[GFN1-xTB (tight binding)] ordered Si0.5Ge0.5 (space group R-3m), +3% biaxial strain in (11-20), no Poisson relaxation: lowest optical phonon at the zone centre (negative if imaginary) = 51.16 cm⁻¹
[DFT-r2SCAN] RbBaAs (space group P63/mmc): formation energy = -0.97 eV/atom
[MACE-MPA-0 (machine-learned potential)] Ca3Al2Te6 (space group R3): volume = 38.7 Å³/atom
[DFT-PBEsol] wurtzite AlN (space group P63mc), shear strain of +1.12% between the [0001] and [11-20] directions: energy relative to the unstrained cell = 0.455 meV/atom, shear stress = 1.249 GPa
[PET-OMAD-S (machine-learned potential)] GePb4C4Sn (space group I-4): shear modulus (Hill average) = 39.72 GPa, Young's modulus (Hill average) = 102.6 GPa, elastic constant C11 = 130.2 GPa, elastic constant C12 = 50.63 GPa, elastic constant C13 = 63.17 GPa, elastic constant C33 = 122.1 GPa
[HISS] In2SnS5 (space group P1): volume = 30.0 Å³/atom
[HLE17] MgSnO2 (space group I4mm): calculated band gap = 2.80 eV
[vdW-DF] VAg (space group P4/nmm) (remark: doubtful): mean Fermi velocity = 3.369 10⁵ m/s
[DFT (LDA)] rhombohedral InSe, shear strain of +2.25% between the [1-100] and [11-20] directions: lowest optical phonon at the zone centre (negative if imaginary) = 39.09 cm⁻¹
[DFT (LDA)] B2 CoGa (space group Pm-3m): density of states within about 0.2 eV of the Fermi level = 0.685 states/eV per atom, mean Fermi velocity = 2.771 10⁵ m/s
[DFT-r2SCAN] In4AuSb5 (space group I-4), in the unit cell of In4GaSb5: mean distance to the nearest neighbour = 2.751 Å, mean distance from the Au site to its 4 nearest neighbours = 2.667 Å
[PET-MAD-S 1.6 (machine-learned potential)] rock-salt GaTe (space group Fm-3m), +2.25% biaxial strain in the (001) plane, other dimensions held: lowest optical phonon at the zone centre (negative if imaginary) = 19.29 cm⁻¹
[DFT (LDA)] Li2CuPS4 (space group I-4): calculated smallest direct gap = 2.027 eV
[PET-MAD-S 1.6 (machine-learned potential)] Ga2Al2PSb3 (space group P3m1) (remark: without LO-TO splitting): highest zone-center phonon frequency = 408 cm-1
[optB88-vdW] V3Mo3Au2 (space group R32), in the unit cell of V3Mo3Ni2: density of states within about 0.2 eV of the Fermi level = 1.246 states/eV per atom
[SG4] CaAl2S4 (space group I422): mean electron effective mass = 0.47 m_e
[DFT-r2SCAN] K2Al2P2S (space group C2/m) (remark: doubtful): mean electron effective mass = 0.38 m_e
[r²SCAN+D3(BJ)-ATM] pyrochlore-type In2Si2O7: volume = 9.5 Å³/atom; vs experimental value: In2Si2O7 (C2/m): volume 11.89 Å³/atom (300 K, diffraction)
[DFT-PBEsol] V5Ag (space group Cmmm): bulk modulus = 184 GPa
[r²SCAN+D3(BJ)] Cd2Al2Se3Te2 (space group P-3m1), in the unit cell of Mg2Al2Se3Te2: lowest optical phonon at the zone centre (negative if imaginary) = 31.14 cm⁻¹
[DFT-HSE06] GeSiO4 (space group Cmmm), on the lattice of SnSiO4: calculated band gap = 3.05 eV
[r²SCAN+D3(BJ)] TiZrSnS6 (space group Cm), +0.8% isotropic strain within the (001) plane: lattice constant a = 13.29 Å, lattice constant b = 3.611 Å, lattice constant c = 8.616 Å, density = 3.752 g/cm³, mean distance to the nearest neighbour = 2.475 Å, shortest distance from Sn to its first shell of neighbours = 2.534 Å
[DFT-PBEsol] CaCo2Si2N (space group I4/mmm): elastic constant C33 = 333.6 GPa, elastic constant C44 = 62.47 GPa, Poisson's ratio (Hill average) = 0.332, longitudinal speed of sound in a polycrystal = 7.043 km/s, transverse speed of sound in a polycrystal = 3.530 km/s, elastic Debye temperature = 496.4 K
[DFT-PBEsol] Ti3CuAl2 (space group P3m1): bulk modulus = 111 GPa
[SCAN] Sc6Ga2O (space group Fm-3m) (remark: doubtful: it includes the strain energy of another functional's geometry): formation energy = -1.06 eV/atom
[DFT-HSE06] pyrite-type GeN2 (space group Pa-3): calculated band gap = 3.85 eV
[BEEF-vdW] GaBr2I (space group P-1), under 2 GPa pressure (remark: without LO-TO splitting): highest zone-center phonon frequency = 302 cm-1
[DFT-r2SCAN] Ag2HgGeTeSSe2 (space group P1): volume = 26.9 Å³/atom
[PET-OMat-S (machine-learned potential)] Al5PAsSb3 (space group R3m) (remark: without LO-TO splitting): highest zone-center phonon frequency = 412 cm-1
[DFT-PBEsol] Mg5O2Te3 (space group I-4m2): volume = 22.4 Å³/atom
[rVV10] H5NBr2 (space group Imm2) (remark: without LO-TO splitting): highest zone-center phonon frequency = 3145 cm-1
[PET-OMat-S (machine-learned potential)] Cu3AsS4 (space group P-43m), uniaxial strain ∥ [110]: +1% (remark: without LO-TO splitting): highest zone-center phonon frequency = 310 cm-1